DFT results

Compound & Space group & System & Theory & Remark & Calculated energy gap [eV] & experimental value \\
\hline
orthorhombic Ta$_{2}$O$_{5}$ (tantalum oxide) & Pmmn & using the V$_{2}$O$_{5}$ cell parameters & r2SCANh & - & 3.92 & unstrained Ta2O5 (phase not stated): band gap = 4.0 eV (approximate) \\
demicheleite-(Br) (BiSBr) & Pnma & -3% (100) biaxial strain & PBE+D3(BJ) & - & 1.86 & unstrained BiSBr (Pnma): optical gap = 1.96 eV (optical absorption) \\
paraelectric LiNbO$_{3}$ & - & (0001) plane strained biaxially by +1.5%, remaining dimensions unchanged & MS2 & - & 2.60 & unstrained LiNbO3 (R3c): optical gap = 3.81 eV (optical absorption) \\
hexagonal MgS (magnesium sulfide) & P6$_{3}$mc & (0001) plane strained biaxially by +2.4%, remaining dimensions unchanged & HSE06@PBE & - & 4.29 & - \\
InGaN2 & P3m1 & - & B3LYP & - & 1.83 & In0.5Ga0.5N (alloy, wurtzite, P63mc): band gap = 1.75 eV (film, 295 K, optical absorption) \\
half-Heusler ZrNiSn & - & - & GW (G₀W₀@PBE) & - & 1.02 & band gap = 0.45 eV (half-Heusler, single crystal, optical reflectivity with Kramers-Kronig analysis) \\
fluorite CaF$_{2}$ & - & ε_[110] = -1.5%, uniaxial & LDA & - & 6.97 & unstrained CaF2 (Fm-3m): band gap = 12.1 eV (bulk) \\
trigonal Ba1 Ge1 Mo1 O6 & P312 & - & r2SCAN & - & 1.99 & - \\
Al3GaO6 & R3 & - & SCAN & doubtful: the cell isn't fully relaxed & 5.75 & Al3GaO6 (alloy, R-3c): band gap = 7.88 eV (film, XPS energy-loss onset) \\
trigonal Te & P3121 & - & PBE & - & 0.20 & band gap = 0.32 eV (trigonal, quoted from earlier literature) \\
tetragonal Ge5 N8 Si1 & I-4 & [100]–[001] shear strain: +2.25% & PBEsol & - & 1.87 & - \\
orthorhombic Ge1 Si1 & Imm2 & - & GW (G₀W₀@PBE) & - & 1.02 & Si0.5Ge0.5 (alloy, amorphous): optical gap = 1.45 eV (film, hydrogenated a-Si,Ge:H, about 50 at.% Ge, glow discharge, Tauc plot) \\
rutile TiO$_{2}$ & P4$_{2}$/mnm & -1.2% (001) biaxial strain & PBEsol & - & 1.82 & unstrained TiO2 (rutile, P42/mnm): band gap = 3.0 eV (direct) \\
Cu2S & F-43m & on the lattice of Cu2Se & PBE & - & 0.00 & unstrained Cu2S (chalcocite, orthorhombic): band gap = 1.2 eV (direct) \\
cubic HfZrMo$_{4}$ intermetallic & F-43m & P = 10 GPa & r2SCAN & - & 0.00 & - \\
HBr phase III & Cmc2$_{1}$ & - & HSE06@PBE & - & 5.86 & - \\